monoclinic CrLi3H6 [C2/m] / GAM (remark: doubtful) / hole mass (harmonic mean over directions): 4.373 m_e
rhombohedral PoSe2 [R-3m] / TASK / hole mass (harmonic mean over directions): 0.299 m_e
monoclinic SBN50 [P2/m], -2.4% biaxial strain in the (100) plane / BEEF-vdW / hole mass (harmonic mean over directions): 1.914 m_e
trigonal GaInLu2C2O2 [P3m1] / r²SCAN / hole mass (harmonic mean over directions): 0.514 m_e / shear modulus (Hill average): 86.70 GPa / Young's modulus (Hill average): 219.2 GPa / elastic constant C11: 300.3 GPa / elastic constant C12: 77.83 GPa
tetragonal Sn2LaKO6 [I-42m], -2% biaxial strain in the (001) plane / r²SCAN (remark: doubtful) / hole mass (harmonic mean over directions): 1.511 m_e
Rb2FeBr5 [I4mm] / r²SCAN (remark: not the ground state; doubtful) / hole mass (harmonic mean over directions): 2.688 m_e
CaGe4O9 [C2], +0.5% biaxial strain in the (010) plane / r²SCAN (remark: doubtful) / hole mass (harmonic mean over directions): 5.657 m_e
tetragonal ordered Si0.5Sn0.5 [I-4] / GLLB-SC / hole mass (harmonic mean over directions): 0.138 m_e
monoclinic PtZnLu2O6 [C2/m] / TASK / hole mass (harmonic mean over directions): 1.610 m_e
Li2MgZnN2 [R3m] / PBEsol+SOC / hole mass (harmonic mean over directions): 0.464 m_e
orthorhombic phosphoryl tribromide [Pmn2_1] / r2SCAN+D3(BJ) (remark: doubtful) / hole mass (harmonic mean over directions): 1.774 m_e
hexagonal zinc monosulfide / r²SCAN / hole mass (harmonic mean over directions): 0.497 m_e; vs measured: hole mass 0.49 m_e (in the basal plane, top)
monoclinic Zn4CdMgS6 [Cm] / vdW-DF-C09 / hole mass (harmonic mean over directions): 0.484 m_e
2H-MoTe2 [P63/mmc] / rVV10 / hole mass (harmonic mean over directions): 1.427 m_e
monoclinic HgSn2Pb2S5 [Cm], +1.5% biaxial strain in the (001) plane, other dimensions held / SCAN+rVV10 (remark: doubtful) / hole mass (harmonic mean over directions): 0.387 m_e
rhombohedral MnAlBSnO6 [R3], on the lattice of HgAlBSnO6 / r²SCAN (remark: doubtful: a control may not isolate what it is meant to, or may not be quite as described) / hole mass (harmonic mean over directions): 3.837 m_e
hexagonal ZnKAs [P6_3/mmc] / TASK / hole mass (harmonic mean over directions): 0.178 m_e
C2H12Ga2N2 [P21/c] / r2SCAN+D3(BJ) (remark: doubtful) / hole mass (harmonic mean over directions): 3.600 m_e
cubic PbPdTi [F-43m] / SCAN+rVV10 / hole mass (harmonic mean over directions): 0.722 m_e
triclinic C4H8N3O4P [P1], at 4.5 GPa / rVV10 (remark: doubtful) / hole mass (harmonic mean over directions): 3.523 m_e
Mg2AuInS4 [I-42m], +2% biaxial strain in the (001) plane / r²SCAN (remark: doubtful) / hole mass (harmonic mean over directions): 0.577 m_e
cubic perovskite potassium zinc trifluoride, +2.4% biaxial strain in the (110) plane, other dimensions held / WC (remark: doubtful) / hole mass (harmonic mean over directions): 1.151 m_e
RbTlAu2I4 [I222] / r²SCAN / hole mass (harmonic mean over directions): 1.859 m_e
tetragonal SnMg4O5 [I4] / vdW-DF-cx / hole mass (harmonic mean over directions): 1.103 m_e